We ran HSE06 on orthorhombic AlGa3PAs3 (Pmm2) and found that its formation energy from the elements is -0.52 eV atom⁻¹.

When Ti2SSe2Te (P3m1) is calculated with r2SCAN (remark: doubtful: it includes the strain energy of another functional's geometry), the formation energy from the elements is -1.24 eV atom⁻¹.

When monoclinic AlBa2GeP (P21/m) is calculated with PBEsol, the formation energy from the elements is -0.75 eV atom⁻¹.

We ran PET-OMat-S+D3(BJ) (machine-learned potential) on triclinic ScBr2Cl (P1) and found that its formation energy from the elements is -2.15 eV atom⁻¹.

We ran SevenNet-l3i5 (machine-learned potential) on trigonal PbSnSi (P3m1) (remark: doubtful: it relaxed to a cell whose proportions differ from the given one's by over 8%) and found that its formation energy from the elements is 0.27 eV atom⁻¹.

We ran LDA on orthorhombic Ni2LaPC (Cmcm) (remark: doubtful: it includes the strain energy of another functional's geometry) and found that its formation energy from the elements is -0.48 eV atom⁻¹.

When IrRuSi2 (Pmn21) is calculated with mBEEF (remark: doubtful: it includes the strain energy of another functional's geometry), the formation energy from the elements is -0.64 eV atom⁻¹.

When In5AlAs3Sb3 (P3m1) is calculated with r2SCAN+rVV10, the formation energy from the elements is -0.27 eV atom⁻¹.

We ran HSE06 on trigonal MoNbZr (P3m1) and found that its formation energy from the elements is 0.03 eV atom⁻¹.

We ran optB88-vdW on rhombohedral ordered Ge0.625Sn0.375 (R3m) and found that its formation energy from the elements is 0.04 eV atom⁻¹.

We ran MACE-MPA-0 (machine-learned potential) on B2 ScZn (Pm-3m) and found that its formation energy from the elements is -0.38 eV atom⁻¹. When ScZn (Pm-3m) is measured, the formation enthalpy is -83 kJ/mol (298 K, high-temperature direct synthesis calorimetry).

When Sc2TiAl (Fm-3m) is calculated with HSE06 (remark: doubtful), the formation energy from the elements is -0.30 eV atom⁻¹.

We ran r2SCAN+D3(BJ) on rhombohedral ZnYNS (R-3m) and found that its formation energy from the elements is -1.11 eV atom⁻¹.

We ran RPA@r2SCAN on monoclinic LiNa3Cs2F6 (C2) and found that its formation energy from the elements is -2.92 eV atom⁻¹.

We ran r2SCAN+D4 on Ga2Se3 (Cm) and found that its formation energy from the elements is -0.68 eV atom⁻¹. As measured, Ga2Se3 (phase not stated) has a formation enthalpy of -0.8416 eV/atom.

We ran vdW-DF3-opt2 on trigonal Al5Ga (P-3m1) and found that its formation energy from the elements is 0.01 eV atom⁻¹.

When tetragonal Nb2V2CN3 (P4mm) is calculated with HSE06, the formation energy from the elements is -0.87 eV atom⁻¹.

When hexagonal Ga2Al3ZnCa3 (P-62m) is calculated with optB88-vdW (remark: doubtful: it includes the strain energy of another functional's geometry), the formation energy from the elements is -0.45 eV atom⁻¹.

When trigonal Hf3S4Te2 (P3m1) is calculated with r2SCAN+D3(BJ), the formation energy from the elements is -1.57 eV atom⁻¹.

When tetragonal Ni2Si (P4/nmm) is calculated with r2SCAN, the formation energy from the elements is -0.47 eV atom⁻¹. Experiment gives Ni2Si (orthorhombic, Pnma) a formation enthalpy of -34.1 kcal/mol (298 K).

We ran r2SCAN on monoclinic ZrBa2Li2S5 (C2/m) and found that its formation energy from the elements is -2.04 eV atom⁻¹.

When tetragonal TiLi2MgSe4 (I-4) is calculated with r2SCAN, the formation energy from the elements is -1.35 eV atom⁻¹.

When trigonal Lu3As2S (P-3m1) is calculated with r2SCAN, the formation energy from the elements is -1.87 eV atom⁻¹.

We ran SCAN+rVV10 on trigonal ZnBaO2 (P3121) and found that its formation energy from the elements is -2.34 eV atom⁻¹.